Simulation summary

Formula, Symmetry, System, experiment, Functional, Remark, Result
NbTl3S4, #217, -, -, r2SCAN+rVV10, -, net magnetization 0.00 μ_B/atom
InAgTeSe, #24, -, -, r2SCAN+rVV10, -, bulk modulus 48 GPa
GaAlP2, P-4m2, -, -, r2SCAN, -, "κL along the highest-κ direction at 300 K (r2SCAN, BTE) 57.21 W/mK"
double perovskite WMnBa2O6, -, -, -, HSE06, with a line 86% as strong at 298 cm⁻¹, position of the strongest IR peak (HSE06) 574 cm^-1
Al4Ti8C3O, #194, "temperature: 300, grain: 20", -, r2SCAN, "without scattering by electrons; metallic, and in good metals electrons carry most of the heat; the lattice part leaves out scattering by electrons, so may be too high", "κL along the highest-κ direction at 300 K (r2SCAN, BTE) 20.22 W/mK; average lattice thermal conductivity κL at 300 K without isotope scattering (Boltzmann transport equation, r2SCAN) 19.93 W/mK; lattice thermal conductivity κa at 300 K from r2SCAN BTE calculations 20.22 W/mK; phonon thermal conductivity along b at 300 K from r²SCAN Boltzmann transport calculations 20.22 W/mK; lattice thermal conductivity κL in the c direction at 300 K from the phonon BTE with the r2SCAN functional 16.58 W/mK"
Y4Ni13C4, Cmmm, -, -, r2SCAN, -, ρ_calc 7.27 g/cm^3; decomposition energy ΔEd (compound minus competing phases) 9 meV per atom; E_coh 5.44 eV/atom; DOS(EF) 0.45 per eV per atom
AuY5Te4, #87, (310)-oriented surface, -, r2SCAN, -, γ_surf 0.60 J/m^2
ZnAlSbTe, R3m, -, -, r2SCAN+rVV10, -, ρ_calc 4.89 g/cm^3; E_coh 2.93 eV/atom; DOS(EF) 0.024 per eV per atom
Al2Co2Si, #164, -, -, r2SCAN, -, "line resistivity at 8 nm linewidth and 300 K (square cross-section, r2SCAN with any spin-orbit coupling correction) 19.9 uOhm cm; Drude relaxation time at 300 K (r2SCAN, with any spin-orbit correction) 16.4 fs; phonon-limited resistivity at 77 K from the Ziman formula (r2SCAN, including any spin-orbit correction) 1.00 uOhm cm; ωp (r2SCAN + SOC correction, if any) 5.02 eV; temperature coefficient of the phonon-limited resistivity at 300 K (r2SCAN, with any spin-orbit correction) 0.404 % per K; resistivity anisotropy ρ_max/ρ_min (r2SCAN, with any spin-orbit correction) 1.55"
Cs2Mg3Te4, Ibam, -, -, r2SCAN+rVV10, -, ρ_calc 4.19 g/cm^3; decomposition energy ΔEd (compound minus competing phases) -55 meV per atom; E_coh 3.12 eV/atom
MgSiO3, #60, -, volume 11.19 Å³/atom (diffraction), r2SCAN0, -, average volume per atom 10.6 A^3/atom
Ca2InTaO6, P21/c, (10-1) surface, -, r2SCAN+rVV10, -, ionisation energy 6.03 eV
Cu3Ni3Ti2, #25, -, -, r2SCAN, -, shear modulus μ 70 GPa; Young's modulus E 187 GPa
MgMoF6, R-3, -, -, HSE06, -, "calculated smallest direct band-gap energy Eg,dir 2.37 eV"
Sn2Zn3Ru2, #62, -, -, "Meep, on r2SCAN+rVV10", -, wire-grid polarisation extinction ratio for 248 nm light 35.2 dB; WGP transmission T (λ = 248 nm) 47 %
GaNb2Ta, #65, -, -, r2SCAN, -, formation energy per atom -0.17 eV/atom